DFT results

compound & space group & case & functional & remark & result & experimental value \\
\hline
As₂Se₃ & R3̄m, no. 166 & two-dimensional structure, 2-layer & HSE06+D3(BJ) & - & calculated bandgap 0.9 eV & bulk As2Se3 (P21/c): band gap = 1.99 eV (single crystal, 10 K, electroabsorption) \\
TiSnS₄ & Imma, no. 74 & - & optB86b-vdW & doubtful: it includes the strain energy of another functional's geometry & heat of formation -0.9 eV/atom & - \\